At the vdW-DF3-opt1 level, GaIn2F5 (space group I4mm) (+2% uniaxial strain along [110], other dimensions held) shows a calculated smallest direct gap of 2.663 eV.

At the LDA level, SiTe2 (space group I-42d) (+0.8% uniaxial strain along [001]) (remark: doubtful: it relaxed to a cell whose proportions differ from the given one's by over 8%) shows a volume of 30.4 Å³ per atom.

At the r2SCAN level, discandium trisulfide (space group R-3c) (-0.8% biaxial strain in the (11-20) plane) shows a lowest optical phonon at the zone centre (negative if imaginary) of 121.2 cm⁻¹, a mean electronic relative permittivity of 7.441 and a long-wavelength refractive index (mean over directions) of 2.728.

According to r2SCAN, K2CaI2Br2 (space group Cm) has a mean distance from Br to its nearest neighbour of 2.905 Å and a mean distance from I to its nearest neighbour of 3.120 Å.

Experimentally, Cd0.8Zn0.2Te (alloy, F-43m) has an optical gap of 1.57 eV (300 K, transmission cut-on energy, optical transmission). At the GW (G0W0 from r2SCAN) level, ZnCd4Te5 (space group Imm2) shows a calculated band gap of 1.66 eV.

According to HSE06, RhRuZrMg (space group F-43m) has a density of states within about 0.2 eV of the Fermi level of 0.467 states/eV per atom, a mean Fermi velocity of 6.806 10⁵ m/s, a shear modulus (Hill average) of 78.28 GPa, a Young's modulus (Hill average) of 203.0 GPa, an elastic constant C11 of 283.2 GPa and an elastic constant C12 of 107.7 GPa.

At the r2SCAN level, ZnBeMgSe3 (space group P3m1) (+3.6% shear strain between [1-100] and [0001]) shows a lowest optical phonon at the zone centre (negative if imaginary) of 46.23 cm⁻¹, a mean electronic relative permittivity of 5.351 and a long-wavelength refractive index (mean over directions) of 2.313.

At the HSE06 level, YCdKF6 (space group P312) shows an elastic constant C33 of 20.20 GPa, an elastic constant C44 of 11.07 GPa, a Poisson's ratio (Hill average) of 0.302, a longitudinal speed of sound in a polycrystal of 3.461 km/s, a transverse speed of sound in a polycrystal of 1.844 km/s and an elastic Debye temperature of 229.9 K.

At the PBEsol level, CsC2 (space group I4/mmm) shows a volume of 27.8 Å³ per atom.

At the SOGGA level, MnCd2S3 (space group P6_3mc) (remark: not the ground state) shows a volume of 23.3 Å³ per atom.

According to MACE-MPA-0+D3(BJ) (machine-learned potential), HfTeHBr (space group R3m) has a shear modulus (Hill average) of 29.55 GPa, a Young's modulus (Hill average) of 74.35 GPa, an elastic constant C11 of 121.7 GPa, an elastic constant C12 of 47.08 GPa, an elastic constant C13 of 14.84 GPa and an elastic constant C33 of 82.34 GPa.

According to PET-MAD-S 1.6 (machine-learned potential), YLaSeS (space group R3m) has a shear modulus (Hill average) of 35.59 GPa, a Young's modulus (Hill average) of 93.17 GPa, an elastic constant C11 of 128.3 GPa, an elastic constant C12 of 47.42 GPa, an elastic constant C13 of 67.98 GPa and an elastic constant C33 of 108.3 GPa.

At the PBEsol level, BiLaNa2Se4 (space group P2/m) shows a bulk modulus of 36 GPa.

As measured, ZnGa2GeN4 (alloy, P63mc) has a band gap of 3.02 eV. According to HSE06, ZnGa2GeN4 (space group I-4) has a calculated smallest direct gap of 2.869 eV.

According to SCAN, rocksalt gallium monotelluride (space group Fm-3m) has a density of states within about 0.2 eV of the Fermi level of 0.369 states/eV per atom and a mean Fermi velocity of 12.36 10⁵ m/s.

Experiment gives BiTeBr (ambient-pressure layered phase, BiTeI type, P3m1) a highest zone-centre phonon of 152 cm⁻¹ (single crystal, 300 K, Raman spectroscopy). According to r2SCAN+D3(BJ), bismuth tellurium bromide (space group P6_3mc) (remark: without LO-TO splitting) has a top optical phonon of 168 cm⁻¹.

At the r2SCAN level, ZnLi2Ba3 (space group P4/mmm) shows a density of states within about 0.2 eV of the Fermi level of 1.098 states/eV per atom, a Drude plasma energy (mean over directions) of 2.857 eV, a Drude plasma energy (in the basal plane) of 2.824 eV, a Drude plasma energy (along c) of 2.922 eV, a resistivity times mean free path, ρλ (mean over directions) of 21.37 10⁻¹⁶ Ω m² and a resistivity times mean free path, ρλ (in the basal plane) of 21.54 10⁻¹⁶ Ω m².

At the HSE06 level, NbKRb2O4 (space group I-42m) shows a lowest optical phonon at the zone centre (negative if imaginary) of 65.52 cm⁻¹.

At the SevenNet-0 (machine-learned potential) level, CdCuAgSiSe4 (space group I-4) (remark: without LO-TO splitting) shows a top optical phonon of 367 cm⁻¹.

According to r2SCAN, alpha-cadmium diphosphide (-1% uniaxial strain along [010]) has a longest distance from Cd to its first shell of neighbours of 2.609 Å and a mean transverse strain of 0.328 %.

At the PBEsol level, Li4Cs2AsSb (space group Pmm2) (remark: doubtful) shows a mean electronic relative permittivity of 6.624, a mean lattice thermal conductivity at 300 K of 0.932 W/(m K), a mean lattice thermal conductivity at 300 K with a single isotope of each element of 0.938 W/(m K) and a long-wavelength refractive index (mean over directions) of 2.574.

At the rev-vdW-DF2 level, rocksalt zirconium(IV) carbide (space group Fm-3m) (+2% uniaxial strain along [111]) shows a density of states within about 0.2 eV of the Fermi level of 0.154 states/eV per atom, a mean Fermi velocity of 5.315 10⁵ m/s, an energy relative to the unstrained cell of 5.987 meV/atom and a uniaxial stress, positive in tension of 7.553 GPa.

At the r2SCAN level, Pb2CuAs3 (space group Cc) (+1.5% biaxial strain in the (010) plane) shows a density of states within about 0.4 eV of the Fermi level of 0.233 states/eV per atom, an energy relative to the unstrained cell of 3.826 meV/atom and a mean in-plane stress, positive in tension of 1.400 GPa.

At the LDA level, ZnHg3S4 (space group Amm2) shows a volume of 22.9 Å³ per atom.

According to rVV10, ZnCuSb (space group Cmcm) has a lowest optical phonon at the zone centre (negative if imaginary) of 47.00 cm⁻¹.

According to r2SCAN, Sc3Ga5N8 (space group P3m1) (on the lattice of Ga5Al3N8) has a static permittivity of 9.9.

According to r2SCAN, InHf4ZnC2 (space group P-6m2) has a calculated band gap of 0.00 eV.

According to PBEsol, WCs3O3F3 (space group R3) has an energy of formation of -2.57 eV per atom.

According to PBEsol, Ba2ScVO6 (space group Fm-3m) has a Poisson's ratio (Hill average) of 0.245, a longitudinal speed of sound in a polycrystal of 7.023 km/s, a transverse speed of sound in a polycrystal of 4.080 km/s and an elastic Debye temperature of 576.1 K.

According to PBEsol, CdAg2SiSe2Te2 (space group Fmm2) has an energy of formation of -0.20 eV per atom.

According to PBEsol, Ag3Ir (space group Cmmm) has a volume of 15.8 Å³ per atom.

According to r2SCAN, InPd3 (space group Pmmn) (remark: without LO-TO splitting) has a top optical phonon of 202 cm⁻¹.